Within HSE06, monoclinic SnWO₄ (space group No. 15) is found to have a theoretical energy gap of 3.75 eV. Experiment gives SnWO4 (β (cubic), P213) a band gap of 2.7 eV (direct, approximate).

Within r2SCAN, NaCa2AuBi2 (space group P3m1) is found to have a theoretical energy gap of 0.00 eV.

hexagonal PbBr₂ (space group No. 189) was studied in HSE06, where its theoretical energy gap equals 3.07 eV. In experiments on PbBr2 (Pnma), the band gap is 4.1 eV (8 K, two-photon excitation spectroscopy).

Within r2SCAN, rhombohedral HgZrO₃ (space group No. 167) is found to have a theoretical energy gap of 1.96 eV.

Within HSE06, rhombohedral Tl₂GeF₆ (space group No. 146) is found to have a theoretical energy gap of 5.82 eV.

Within HSE06, hexagonal Pr(OH)₃ (remark: 4f levels left out) is found to have a theoretical energy gap of 5.41 eV.

Within HSE06, tetragonal InSe (space group No. 140) is found to have a theoretical energy gap of 0.40 eV. When InSe (phase not stated) is measured, the band gap is 1.32 eV (0 K).

Within DD-r2SCANH with spin-orbit coupling, orthorhombic Cu₃NbSe₂S₂ (space group No. 35) is found to have a theoretical energy gap of 2.48 eV.

Within r2SCAN+rVV10, LaH (space group R-3m) is found to have a theoretical energy gap of 0.00 eV.

orthorhombic CsPbPO₄ (space group No. 62) was studied in HSE06, where its theoretical energy gap equals 5.30 eV.

Within LDA, tetragonal Li₂HgSn (space group No. 139) is found to have a theoretical energy gap of 0.00 eV.

Within HSE06, orthorhombic K₃Be₂F₇ (space group No. 20) is found to have a theoretical energy gap of 9.27 eV.

Within HSE06, KMg4InAs4 (space group I-4m2) is found to have a theoretical energy gap of 0.96 eV.

Within HSE06, rhombohedral WP₂H (space group No. 166) is found to have a theoretical energy gap of 0.91 eV.

Within HSE06, rhombohedral Ga(H₂PO₂)₃ (space group No. 148) is found to have a theoretical energy gap of 7.05 eV.

rhombohedral LaTiNbO₆ (space group No. 146) was studied in HSE06, where its theoretical energy gap equals 3.62 eV.